Simulation summary

[rev-vdW-DF2] 2-atom Sb cluster on α-cristobalite SiO2(101) at 4.9 F nm⁻², lowest-energy geometry found, no chemical reaction with the support (remark: the same calculation in r2SCAN+rVV10 missed its lab check): energy gain per atom on clustering of isolated adatoms (positive if clustering is favorable) = 1.62 eV, ΔE for detaching one adatom to infinite separation on the surface = 3.23 eV, average energy per atom needed to remove all atoms of the cluster from the surface to vacuum as free atoms = 1.78 eV
[r2SCAN+rVV10] AlN(10-10) with each surface Al terminated by one F and each surface N by one H, etch step *AlF + *N + HF(g) + HF(g) → *AlF-F + *N-H + HF(g) (HF splitting its H-F bond over AlF and N, with a second HF as the proton's relay), A_cell = 0.93 nm²: highest occupied level of the slab relative to the vacuum level before reaction = -8.55 eV, energy of the lowest unoccupied state of the initial slab, referenced to vacuum = -3.28 eV, highest occupied eigenvalue of the reacted slab, referenced to the vacuum level, with no gas-phase products present = -8.51 eV, vacuum-referenced energy of the slab's lowest unoccupied state after reaction and desorption of any volatile product = -3.25 eV
[LAK on r2SCAN geometries] amorphous 2:1:2 indium-gallium-zinc oxide, O atom (bonded to 2 In, 1 Ga and 1 Zn at 2.01 to 2.20 Å), melt-quench model no. 2, without defects (remark: such values missed their lab check; a learned potential made the glass): ¹⁷O quadrupolar coupling constant C_Q = 1.73 MHz
[PBE0-D3(BJ)//ωB97X-D3(BJ)] O⁺ fragment ion production via e⁻ + IrOCl → IrCl + O⁺ + 2e⁻ in the gas phase (remark: not checked against measurements): thermodynamic threshold (T = 0 K) = 18.90 eV
[r2SCAN+rVV10//rev-vdW-DF2] reaction MoF* → Mo* + F* on Mo(321) precovered with 5.4 F per nm², slab cell with a surface area of 1.11 nm² (remark: the same calculation in rev-vdW-DF2 missed its lab check on clean surfaces' barriers): coverage-induced shift of the transition-state energy from its clean-surface value, both relative to the gas phase = 1.06 eV
[RPBE on rescaled PBEsol geometries] Co (P63/mmc), brittle cleavage along a (0001) sheet of Nb solutes occupying Co lattice sites, 4.78 Nb atoms/nm² (1 per 4 primitive surface cells), charge-neutral supercell, cleaved between atomic layers 1.98 Å apart (remark: not checked against measurements): relaxed cleavage energy (sum over both faces) = 3.74 J m⁻²
[PBEsol + a Boltzmann size-effect model] Al3Ni (Pnma), averaged over orientations, single crystal with fully diffuse surfaces (remark: not checked against measurements; its bulk resistivity comes from a calculation that missed its lab check): resistivity of a 5 nm wide square wire at 295 K = 44.1 micro-ohm cm, resistivity of a 10 nm wide square wire at 295 K = 28.5 micro-ohm cm, resistivity of a 20 nm wide square wire at 295 K = 20.4 micro-ohm cm, resistivity of a 50 nm wide square wire at 295 K = 15.6 micro-ohm cm
[HSE06 hybrid DFT] N-vacancy defect near the interface between SiO2 and GaN(1-100), 6.2 Å deep in GaN, measured from interface 2, 4-fold coordinated by Ga (remark: one site in one model): net spin magnetic moment in charge state +1 = 0.00 Bohr magnetons, smallest Ga-Ga interatomic distance across the vacant site (charge state +1) = 3.15 Å
[TASK] O vacancy with added H near the interface of orthorhombic Hf0.5Zr0.5O2(100) on amorphous SiO2, depth into orthorhombic Hf0.5Zr0.5O2 from interface 1: 0.7 Å (remark: one site in one model; the same calculation in HSE06 missed its lab check): defect charge transition energy (+1/0) above the valence band edge of orthorhombic Hf0.5Zr0.5O2 = 4.96 eV
[r2SCAN + Boltzmann transport] clean, flat fcc Rh(310) surface, 1×1 surface unit cell (remark: this method missed its lab check): fraction of drift momentum lost in surface scattering, 1 - p (0 if specular) = 0.841, direction-averaged (ρ − ρ_bulk)·d per surface of a thick film = 5.42 μΩ cm nm, excess resistivity × film thickness per surface, thick-film limit, for current flow along [001] = 5.52 μΩ cm nm, excess resistivity × film thickness per surface, thick-film limit, for current flow along [1-30] = 5.32 μΩ cm nm, diffuse scattering fraction 1 - p before relaxation (0 for specular scattering) = 0.826, surface-scattering contribution to the resistivity–thickness product per surface, thick-film limit, for fully diffuse scattering (p = 0) = 6.45 μΩ cm nm
[rev-vdW-DF2] rock-salt ZrN (Fm-3m): V/N = 12.0 Å3/atom [observed: volume = 11.99 Å³/atom (diffraction)]
[r2SCAN+rVV10] P21/c HfO2 with 9.38% of the cations replaced by Ga and 9.38% by P, fully relaxed, single Hf26Ga3P3O64 SQS (remark: not checked against measurements): ε∞ (mean) = 4.32
[ωB97X-D3(BJ)] gaseous V(OMe)⁺, quartet, cation of: methoxovanadium: V Hirshfeld charge = 0.97 e, Hirshfeld charge on the methoxy ligand = 0.03 e, integrated spin density on the V atom (Hirshfeld partitioning) = 3.05, Hirshfeld spin population on the methoxy ligand = -0.06
[ωB97M-V//ωB97X-D3(BJ)] unimolecular decomposition WH2Cl3⁻ → H + WHCl3⁻ in vacuum (remark: not checked against measurements): ΔE of dissociation at 0 K = 2.57 eV
[RPBE//rev-vdW-DF2] CH3CH(CH3)O* → CH3C(CH3)O* + H* on Ir(111) (remark: not checked against measurements): reaction energy with each species adsorbed separately = -0.04 eV
[r2SCAN meta-GGA] amorphous Ga2O3, O atom (neighbours Ga at 1.86 Å (which has 4 O), Ga at 1.89 Å (4 O), Ga at 1.93 Å (4 O); 1.45 Å from the defect) at an O vacancy (charge +1; the missing O was bonded to 3 Ga; nearest metals Ga at 1.7 Å, Ga at 1.8 Å, Ga at 2.1 Å, Ga at 3.1 Å and Ga at 3.1 Å) (remark: not checked against measurements; a learned potential made the glass; this form is never the stable one in HSE06): A_iso(¹⁷O) = -152 MHz, smallest-magnitude principal value of the ¹⁷O hyperfine tensor = -138 MHz, intermediate-magnitude principal value of the ¹⁷O hyperfine tensor = -139 MHz, largest-magnitude principal value of the ¹⁷O hyperfine tensor = -178 MHz
[r2SCAN+rVV10] a shorted capacitor of wurtzite Al0.67Sc0.33N (0001) between Pt(111) electrodes, 8 cation planes thick, ordered alloy with zigzag chains of the rarer cation, fcc Pt strained to fit the film, abrupt single-domain model, with 1/3 H added for each outermost cation at its top interface, polarized toward the top interface, at the interface that the polarization points away from (remark: not checked against measurements): number of contacts per unit area between film Al and electrode Pt atoms = 21.7 per nm², length of the shortest contact between aluminum in the film and platinum in the electrode = 3.03 Å, mean contact distance d(Al_film–Pt_electrode) = 3.05 Å
[RPBE on r2SCAN+rVV10 geometries] lone Ti atom on a substrate-free h-BN monolayer with a four-atom hole left by taking out one B and its three nearest neighbours (remark: the same calculation in r2SCAN+rVV10 missed its lab check; the top is a crossing of two electronic states): saddle-point energy for permeation relative to the free atom = -2.54 eV, transition-state energy for passing through the sheet, relative to an adatom on the pristine sheet = -2.17 eV
[HSE06 + Boltzmann transport with a constant mean free path] NaSnS2 (R-3m), r2SCAN structure (remark: the same calculation in r2SCAN missed its lab check; the lattice has imaginary phonons at 295 K in one or more functionals; so anisotropic that a polycrystal's value can lie far from the mean): single-band carrier concentration at 295 K from the absolute value of the mean RH = 7.90 ×10²² cm⁻³, μH/λ at 295 K (mean free path λ in nm) = 0.378 cm2/V·s
[r2SCAN-D4/SMD//B3LYP-D4] reaction of CH3C(O)OOH with Si(OH)(GeH3)2(SiH3) in water to give CH3COOH and Si(OH)(GeH3)2(OSiH3), in pure water, 1 M undissociated molecules, continuum solvation only (remark: checked against only a few measurements): ΔG_rxn at 25 °C = -499.3 kJ/mol
[r2SCAN on HSE06 geometries] hexagonal BN, C on the B site, at the measured lattice, charge 0, spin 1/2, about C3v symmetry, nucleus: B with 3 N at 1.44 to 1.45 Å, 4.33 Å from the atom with the most spin, mean of 3 alike (remark: in a test radical the isotropic part was over 25% off the all-electron value): a_iso(¹¹B) = 1.21 MHz, b(¹¹B) (A∥ = a + 2b) = -0.39 MHz
[DD-PBE0 on HSE06 geometries] sapphire (Al2O3), vacancy–Si defect pair (V_Al–Si_Al), charge 0, spin 1, about C1 symmetry, nucleus: Al with 6 O at 1.84 to 1.99 Å, 1.87 Å from the atom with the most spin, mean of 2 alike (remark: the isotropic part lacks core polarization): a_iso(²⁷Al) = -9.95 MHz, ²⁷Al dipolar hyperfine coupling b (A∥ = a_iso + 2b) = 0.67 MHz
[HSE06 hybrid DFT] C dangling bond back-bonded to three Si atoms near the SiO2/4H-SiC(1-100) interface, d = 0.4 Å into 4H-SiC from interface 1 (remark: one site in one model; this method failed its lab check): position of the 0/-1 charge transition level relative to the valence-band maximum of 4H-SiC = 1.78 eV, 0/-1 charge-transition level with respect to the 4H-SiC CBM, positive below it = 1.35 eV, ε(0/-1) − E_VBM, a-SiO2 = 3.93 eV, (0/-1) charge transition level below the CBM of amorphous SiO2 = 3.54 eV
[ωB97X-D3(BJ)] reactant complex of the gas-phase oxidative addition RhCp + SiH2Cl2 → RhH(SiHCl2)Cp, in the S = 1 spin state: silicon–hydrogen distance for the bond that the reaction cleaves = 1.48 Å, MBO of the Si–H bond that breaks in the reaction = 0.95, separation of the rhodium and silicon atoms between which the reaction forms a bond = 2.30 Å, Mayer bond order of the new Rh–Si bond made by the reaction = 0.73, separation of the rhodium and hydrogen atoms between which the reaction forms a bond = 3.20 Å, Mayer bond order of the new Rh–H bond made by the reaction = 0.00